Crystal	Space group	Case	Functional	Remark	Result	measured
TaTiNb₄Ge₄	P4/m, #83	-	PBEsol	-	reflectance at 589 nm 52.31 %; refractive index at 589 nm 3.110; refractive index at 193 nm 2.269; extinction coefficient at 193 nm 2.862	-
BaIr₄Ge₆(001) surface	I-42m, #121	4.5 Å film	SevenNet-0 (machine-learned potential)	-	surface energy 0.8 J/m²	-
Mn2FeB2	P4/mbm	neutral B vacancy, 40-atom cell	r2SCAN	-	largest shift of a host atom 0.070 Å	-
In4Ga2P3As3	P-4m2	neutral In-on-Ga antisite, 24-atom cell, from the pure elements	HSE06	doubtful: it includes the strain energy of another functional's geometry	formation energy 0.2 eV	-
BaMo₂WSe₃	P2₁/m, #11	-	optPBE-vdW	-	volume 23 Å³ per atom	-
NaLuSe2	R-3m	-	r2SCAN	-	calculated band gap 2.3 eV	-
Ga3AlP3Sb	R3m	(11-20) surface, 6.0 Å film	mBEEF	-	ionization energy 5.5 eV	-
YbB₆(110) surface	Pm-3m, #221	11.6 Å film	PBEsol	-	work function 5.2 eV	YbB6 (Pm-3m): work function = 3.13 eV (Richardson constant 2.5 A/cm2K2)
Ca₅Ag₃	Fmmm, #69	neutral interstitial Ag, 32-atom cell	r2SCAN	-	density of states within about 0.4 eV of the Fermi level 0.628 states/eV per atom	-
MnCo₅(110) surface	P4/mmm, #123	10.3 Å film	r2SCAN	doubtful	magnetic moment 2.1 μB per atom	-
ordered Ga₀.₈₇₅Al₀.₁₂₅P₀.₂₅Sb₀.₇₅	Cm, #8	Sn-on-Ga substitution (site 4 of 7), 1 in 21	HSE06	doubtful	net spin moment of the cell 0.000 μB; largest spin moment on one atom 0.000 μB	-
CaLaAg₄Si₄	P4/mmm, #123	Ge-on-Si substitution (site 1 of 2), 1 in 16	r²SCAN+SOC	-	density of states within about 0.4 eV of the Fermi level 0.267 states/eV per atom	-
Ta₂Nb₅	I4/mmm, #139	neutral Nb vacancy (site 1 of 3), 35-atom cell	r2SCAN	-	mean outward shift of the defect site's first shell of neighbours -0.077 Å; largest shift of a host atom 0.089 Å	-
In2S3	Fddd	neutral S vacancy (site 1 of 2), 40-atom cell, S-rich	r²SCAN+D4	doubtful: it includes the strain energy of another functional's geometry	formation energy 2.7 eV	-
Y₂PdAu₃Ga₄	C222, #21	-	PBEsol	-	density of states within about 0.4 eV of the Fermi level 0.485 states/eV per atom	-
ilmenite-type ZnTiO3	R-3	Ga substituting for Zn, 1 in 8	LDA	-	net spin moment of the cell 0.995 μB; largest spin moment on one atom 0.144 μB	-
Sc5SiSeS3	Cm	-	HSE06	-	formation energy -1.8 eV per atom	-
PtPdTe₂Se₂	P2₁/c, #14	Cl-on-Se substitution, 1 in 8	r²SCAN+rVV10	doubtful	substitution energy -0.4 eV	-
InFeTa₂O₈	Cm, #8	-	OFR2	doubtful: it includes the strain energy of another functional's geometry	formation energy -2.3 eV per atom	-
InGaAl2P4	P-4m2	neutral In vacancy, 32-atom cell, from the pure elements	r2SCAN	-	formation energy 4.6 eV	-
PdPb₂(100) surface	I4/mcm, #140	13.8 Å film	PBEsol	-	surface energy 0.7 J/m²	-
BaMn2Ge2	I4/mmm	-	HSE06	-	density of states within about 0.2 eV of the Fermi level 0.315 states/eV per atom; spin polarisation near the Fermi level 42.89 %; largest spin moment on one atom 3.946 μB	ordered moment = 3.66 μB (for Mn, 2 K, neutron powder diffraction)
La2Cu3ZnSn4	P-4m2	-	PBEsol	-	reflectance at 589 nm 57.56 %; refractive index at 589 nm 3.289; extinction coefficient at 589 nm 3.550; refractive index at 193 nm 1.000; extinction coefficient at 193 nm 2.338	-
V	Im-3m, #229	-	r²SCAN+D3(BJ)	-	density of states within about 0.4 eV of the Fermi level 1.576 states/eV per atom	-